DFT results

PBE+D3(BJ) gives a Sc dopant on a Nb site (Sc(Nb)) in NbMoS4 (P-6m2) (1/4 substitution) a unit-cell parameter a of 3.249 angstrom, a unit-cell parameter c of 11.97 angstrom, a mean dopant–neighbour distance over the 6 closest atoms of 2.508 angstrom and a ΔV_atom/V_atom of 1.651 %.
DFT-r2SCAN gives a Pb dopant on a Ga site (Pb(Ga)) in InGaAsSb (Pmm2) (1/8 substitution) a unit-cell parameter a of 4.381 angstrom, a b lattice parameter of 4.349 angstrom, a unit-cell parameter c of 6.175 angstrom, a mean dopant–neighbour distance over the 4 closest atoms of 2.872 angstrom and a ΔV_atom/V_atom of 2.518 %.
DFT-r2SCAN gives an As dopant on a Si site (As(Si)) (5-fold site) in SrAuSi3 (I4mm) (1/15 substitution) a unit-cell parameter a of 4.456 angstrom, a unit-cell parameter c of 9.908 angstrom, a mean dopant–neighbour distance over the 5 closest atoms of 2.660 angstrom and a ΔV_atom/V_atom of 1.368 %.
DFT-PBEsol gives ordered GaAs0.5Sb0.5 (P3m1) a unit-cell parameter a of 4.154 angstrom and a unit-cell parameter c of 20.55 angstrom.
DFT-PBEsol gives RbTiPBr2 (P-6m2) a unit-cell parameter a of 4.179 angstrom, a unit-cell parameter c of 9.568 angstrom, a crystallographic density Dx of 3.720 g/cm3, an average nearest-neighbor distance of 2.648 angstrom and an average distance from Rb to its 6 nearest neighbors of 3.274 angstrom.
DFT-PBEsol predicts that N substituting for O (site 3 of 3) in Ta2O5 (Cmmm) (under +0.8% of biaxial strain in the (001) plane, 5% N) has a unit-cell parameter a of 3.870 angstrom, a b lattice parameter of 13.11 angstrom, a unit-cell parameter c of 3.864 angstrom, a mean dopant–neighbour distance over the 2 closest atoms of 1.944 angstrom and a ΔV_atom/V_atom of 0.198 %.
DFT-r2SCAN predicts that a Pb dopant on a Sb site (Pb(Sb)) in Bi2SbSe3 (P-3m1) (1/4 substitution) has a unit-cell parameter a of 4.552 angstrom, a unit-cell parameter c of 9.210 angstrom, a mean dopant–neighbour distance over the 6 closest atoms of 3.108 angstrom and a ΔV_atom/V_atom of 1.092 %.
DFT-PBEsol gives a Cu dopant on a Ni site (Cu(Ni)) in ZrNiSn half-Heusler (doped with 25% copper) a unit-cell parameter a of 6.091 angstrom, a mean dopant–neighbour distance over the 8 closest atoms of 2.664 angstrom and a ΔV_atom/V_atom of 1.046 %.
DFT-PBEsol gives CuO (P42/mmc) a unit-cell parameter a of 2.897 angstrom and a unit-cell parameter c of 5.101 angstrom.
DFT-PBEsol predicts that a (10-10) film of GaSb (about 11 Å thick) has a unit-cell parameter a of 4.307 angstrom, a b lattice parameter of 7.099 angstrom, an average nearest-neighbor distance of 2.619 angstrom and an out-of-plane distance between the outermost atoms of 9.293 angstrom.
DFT-PBEsol predicts that NbZrO4 (P-4m2) (at a (001) biaxial strain of -2.4%) has a unit-cell parameter a of 3.473 angstrom and a unit-cell parameter c of 5.132 angstrom.
DFT-PBEsol predicts that a C dopant on a N site (C(N)) (next to 3 In and 3 Sc) in ordered Sc0.75In0.25N (R-3m) (doped with 25% carbon) has a unit-cell parameter a of 3.206 angstrom, a unit-cell parameter c of 31.84 angstrom, a mean dopant–neighbour distance over the 6 closest atoms of 2.333 angstrom and a ΔV_atom/V_atom of 2.856 %.
DFT-PBE gives M'-YTaO4 a unit-cell parameter a of 5.144 angstrom, a b lattice parameter of 5.535 angstrom and a unit-cell parameter c of 5.326 angstrom. Measurements on it find a = 5.295, b = 5.46, c = 5.108 Å (M' monoclinic, 300 K, P2/a setting, powder XRD, on the paper's own axes).
DFT-r2SCAN predicts that a 2D sheet of Al4TeSeS2 has a unit-cell parameter a of 3.753 angstrom, a b lattice parameter of 6.455 angstrom and an out-of-plane distance between the outermost atoms of 5.157 angstrom.
DFT-r2SCAN gives Nb3Sb (Pm-3n) a unit-cell parameter a of 5.281 angstrom, a crystallographic density Dx of 9.031 g/cm3, an average nearest-neighbor distance of 2.718 angstrom and an average distance from Sb to its 12 nearest neighbors of 2.952 angstrom. Measurements on it find a = 5.254 Å (50 K) and a density of 8.83 g/cm³ (β-W).
DFT-PBE predicts that PdPtTe2 (Pm) has a unit-cell parameter a of 7.269 angstrom, a b lattice parameter of 7.474 angstrom, a unit-cell parameter c of 7.285 angstrom and a β (conventional cell) of 90.04 degrees.